Calculated properties

| Crystal | Symmetry | Case | Method | Remark | Workfunction [eV] | experimental value |
|---|---|---|---|---|---|---|
| MoSn2(0001) surface | P6_222, hexagonal | 12.3 Å thick film | GGA-PBE | - | 4.35 | - |
| rutile-type tungsten(IV) oxide(001) surface | - | 6.7 Å thick film | GGA-PBEsol | - | 4.05 | WO2 (P21/c): work function = 4.95 eV |
| IrCu2Al3(100) surface | Cmmm, orthorhombic | 8.4 Å thick film | GGA-PBE | - | 4.82 | - |
| vanadium(IV) selenide | P-3m1, trigonal | sheet, 1L | r²SCAN | not the ground state | 5.00 | VSe2 (P-3m1): work function = 5 eV (film, 1 layer, 300 K, synchrotron photoemission) |
| bcc Fe | Im-3m | (110) surface, 16.0 Å film | GGA-PBE | - | 4.77 | work function = 5.12 eV ((110) face) |
| ScP | - | (001) film, about 11 Å thick | DFT-LDA | - | 4.64 | - |
| ZrCuSi2(100) surface | P4/nmm, tetragonal | 7.4 Å thick film | WC | - | 4.20 | - |
| MnSnGe(100) surface | P4/nmm, tetragonal | 10.8 Å thick film | WC | not the ground state | 4.31 | - |
| BaAl4 | I4/mmm | (100) surface, 9.1 Å film | r²SCAN | - | 3.52 | - |
| ThRhSi3(100) surface | I4mm, tetragonal | 6.4 Å thick film | GGA-PBEsol | - | 3.96 | - |
| Ge3Si2C3(11-20) surface | P3m1, trigonal | 8.2 Å thick film | PW91 | - | 4.58 | - |
| MoFe2B4 | Immm | (001) surface, 6.3 Å film | GGA-PBEsol | - | 4.65 | - |